Simulation summary

We ran r2SCAN on Cu3PtRh [C2/m] and found that its volume is 13 Å³ per atom.

When cubic PtK2Br6 [Fm-3m] is calculated with r2SCAN+rVV10, the volume is 30 Å³ per atom. As measured, it has a volume of 30.80 Å³/atom (diffraction).

We ran r2SCAN on AgRh2Ca8 [Cm] and found that its volume is 30 Å³ per atom.

When Sn4Pt3NiCa2 [P-4m2] is calculated with r2SCAN, the volume is 22 Å³ per atom.

When V2RbBr6 [C2/m] is calculated with r2SCAN+U+rVV10, the volume is 33 Å³ per atom.

We ran r2SCAN on Ag3Pt7 [Amm2] and found that its volume is 16 Å³ per atom.

We ran r2SCAN+U on FeZrF6 [P-1] and found that its volume is 16 Å³ per atom.

We ran r2SCAN+rVV10 on SnZnSbP [Cc] and found that its volume is 26 Å³ per atom.

We ran r2SCAN+U+rVV10 on MoFr2Cl6 [Fm-3m] and found that its volume is 31 Å³ per atom.

We ran r2SCAN on Ga2CoFe4 [R-3m] and found that its volume is 12 Å³ per atom.

When AuAgNa2Te2 [P-6m2] is calculated with r2SCAN+rVV10, the volume is 26 Å³ per atom.

We ran r2SCAN on Ni2CrMo [I4/mmm] and found that its volume is 12 Å³ per atom.

We ran r2SCAN+U on Fe4NiCuO8 [C2/m] and found that its volume is 10 Å³ per atom.

When Au2MgCa2 [C2/m] is calculated with r2SCAN, the volume is 25 Å³ per atom.

We ran r2SCAN+U on Pb3V4O3F19 [Cc] and found that its volume is 14 Å³ per atom.

We ran r2SCAN+rVV10 on C12H10CdCl2N2O6 [P21/c] and found that its volume is 11 Å³ per atom.